[DFT-PBEsol] Bi4 Pb7 Se13 [C2/m, No. 12]: calculated E_gap = 0.4 eV [expt.: optical gap 0.23 eV (at an unstated temperature, by diffuse reflectance)]
[G₀W₀@r2SCAN] B1 Sb1 [F-43m, No. 216], r²SCAN-relaxed geometry: calculated E_gap = 1.3 eV
[r2SCAN0] 1T-ZrSe2 [P-3m1, No. 164], r2SCAN+rVV10 optimized structure: calculated E_gap = 1.8 eV [expt.: band gap 1.2 eV]
[B3LYP] F4 Sn1 [I4/mmm, No. 139]: calculated E_gap = 5.7 eV
[RPBE] I3 K1 O13 V2 [Ima2, No. 46] (remark: it relaxed far from the starting structure): calculated E_gap = 1.9 eV
[G₀W₀@PBE] tetragonal CsPb2Br5 [I4/mcm, No. 140], r2SCAN+rVV10 optimized structure: calculated E_gap = 4.6 eV [expt.: optical gap 3.4 eV (tetragonal layered, single crystal, UV-vis absorption)]
[r2SCANh] dolomite (CaMg(CO3)2): calculated E_gap = 6.9 eV
[RPBE] rock-salt LiCl [Fm-3m]: calculated E_gap = 6.2 eV [expt.: band gap 9.5 eV (NaCl structure, approximate value)]
[hybrid DFT (HSE06)] full-Heusler Ru2TiSi: calculated E_gap = 0.7 eV [expt.: band gap 0.24 eV (polycrystal)]
[revTPSS] stannite Cu2ZnGeSe4 [I-42m, No. 121]: calculated E_gap = 0.0 eV [expt.: Cu2ZnGeSe4 (I-4): band gap 1.38 eV (powder, diffuse reflectance)]
[evGW0] Br9 Rb3 Sb2 [P-3m1, No. 164], r2SCAN+rVV10 optimized structure: calculated E_gap = 3.3 eV [expt.: optical gap 2.48 eV (at an unstated temperature)]
[HSE06+D3] C1 Ni1 O3 [R-3c, No. 167] (remark: D3 may have made this false): calculated E_gap = 5.4 eV
[HSE06+D3] Bi12GeO20 [I23]: calculated E_gap = 3.6 eV [expt.: optical gap 3.0 eV (absorption edge, approximate)]
[hybrid DFT (HSE06)] Ba2 In1 Se5 Sm1 [Cmc21, No. 36] (remark: 4f levels left out): calculated E_gap = 2.0 eV
[PBE0] cubic BAs [F-43m, No. 216], r²SCAN-relaxed geometry: calculated E_gap = 2.5 eV [expt.: band gap 1.81 eV (cubic)]
[PBE0] orthorhombic SmAlO3 (remark: 4f levels left out): calculated E_gap = 7.1 eV
[HSE06+D3] B20 FeGe [P213, No. 198]: calculated E_gap = 0.0 eV [expt.: band gap 0 eV (a metal, no gap)]
[r2SCAN+D4] K2Mn(SO4)2·2H2O [P-1]: calculated E_gap = 4.0 eV
[G₀W₀@PBE] wurtzite BeO [P63mc, No. 186], r²SCAN-relaxed geometry: calculated E_gap = 10.8 eV [expt.: band gap 10.5 eV (wurtzite, approximate value)]
[PBE0] Ca5 F1 O12 P3 [P63/m, No. 176]: calculated E_gap = 8.2 eV
[r2SCAN0] beta-NaFeO2-type LiInS2: calculated E_gap = 4.4 eV [expt.: band gap 3.59 eV (298 K)]
[G₀W₀@HSE06] O3 Sm2 [C2/m, No. 12], r²SCAN-relaxed geometry (remark: 4f levels left out): calculated E_gap = 6.3 eV [expt.: O3 Sm2 (B-form, C2/m): optical gap 5.04 eV (film, 298 K, UV absorption edge)]
[BLYP] OsO2 [P42/mnm]: calculated E_gap = 0.0 eV
[RPBE] As1 Se2 Tl1 [P21/c, No. 14] (remark: it relaxed far from the starting structure): calculated E_gap = 1.6 eV
[rev-vdW-DF2] MnAl2O4 spinel: calculated E_gap = 2.4 eV
[PBE0] Cs2KMnF6 [Fm-3m]: calculated E_gap = 4.5 eV
[LC-ωPBE] chalcopyrite-type ZnGeP2, r²SCAN-relaxed geometry: calculated E_gap = 6.2 eV [expt.: band gap 2.2 eV (chalcopyrite, 298 K)]
[hybrid DFT (HSE06)] Ba3 Se7 Th1 [Imm2, No. 44]: calculated E_gap = 1.9 eV
[mBJ] Cs1 Lu7 S11 [Cmce, No. 64], r2SCAN+rVV10 optimized structure: calculated E_gap = 2.8 eV
[PBE0] Fe1 Pb4 S14 Sb6 [P21/c, No. 14]: calculated E_gap = 2.5 eV
[B3LYP] chalcopyrite ZnGeAs2 [I-42d]: calculated E_gap = 0.8 eV [expt.: band gap 1.15 eV]
[BEEF-vdW] ZnSc2S4 [Fd-3m]: calculated E_gap = 0.8 eV [expt.: band gap 2.07 eV (powder, diffuse reflectance)]